First-principles data

- Ni5 Pt1 [P2/m, No. 10], +0.75% uniaxial strain along [010]: optB88-vdW density of states within about 0.2 eV of the Fermi level 1.681 states/eV per atom, spin polarisation near the Fermi level -74.89 %, largest spin moment on one atom 0.697 μB
- Cl3 Mo1, 2D slab, +1.2% biaxial strain in its plane: GGA-PBEsol electron affinity 4.84 eV
- CuAl2-type Zr2Ni: BLYP volume 19.1 Å³/atom [observed: volume 18.47 Å³/atom (diffraction)]
- Co7 Fe3 [Amm2, No. 38], +1% biaxial strain in the (001) plane: SevenNet-0 (machine-learned potential) energy relative to the unstrained cell 1.280 meV/atom, mean in-plane stress, positive in tension 1.822 GPa
- NiRh2Sn [Fm-3m]: GGA-PBE magnetic moment 0.25 μB/atom [observed: saturation moment per atom 0.15 μB (L2_1 Heusler, 4.2 K, in 66 kOe field)]
- Na2CoHfO4 [C2/m]: GGA-PBE hole mass (harmonic mean over directions) 3.486 m_e, largest spin moment on one atom 2.560 μB
- zinc-blende InAs [F-43m, No. 216], at 4 GPa: GGA-PBE lattice constant a 6.034 Å, density 5.737 g/cm³, mean distance to the nearest neighbour 2.613 Å, mean distance from the In site to its 4 nearest neighbours 2.613 Å [observed: InAs (sphalerite, F-43m) at ambient pressure: density 5.66 g/cm³; InAs (zincblende, F-43m) at ambient pressure: a = 6.058 Å (ambient conditions)]
- La2SSe2 [P-6m2], -2.4% biaxial strain in the (10-10) plane: GW (G0W0@PBE) calculated band gap 1.99 eV
- O2 Si1 [P6422, No. 181], -0.75% uniaxial strain along [1-100]: non-SCC DFTB (tight binding) energy relative to the unstrained cell 0.279 meV/atom, uniaxial stress, positive in tension -0.915 GPa
- Hf1 In3 N4 [Pm-3m, No. 221]: GGA-PBE density of states within about 0.2 eV of the Fermi level 0.267 states/eV per atom
- α-cristobalite-like CO2, -3.6% biaxial strain in the (001) plane, other dimensions held: PBEsol+D3 calculated band gap 6.70 eV
- C6 Nb3 Si2 Ta1 [P3m1, No. 156]: GGA-PBE calculated band gap 0.00 eV
- C7 Ge1 [P-43m, No. 215], +1% biaxial strain in the (001) plane: HSEsol calculated smallest direct gap 3.158 eV
- NbSeTe [P3m1], +1.5% biaxial strain in the (0001) plane: PBE+D3(BJ) strain normal to the (0001) plane -0.662 %
- cubic GeS [Fm-3m, No. 225]: GGA-PBEsol density 4.589 g/cm³, mean distance to the nearest neighbour 2.666 Å, lattice constant a 5.331 Å, mean distance from the S site to its 6 nearest neighbours 2.666 Å [observed: GeS (amorphous): density 3.31 g/cm³]
- Co8 Nb3 Ta1 [R3m, No. 160], +3% biaxial strain in the (0001) plane: GGA-PBEsol strain normal to the (0001) plane -1.927 %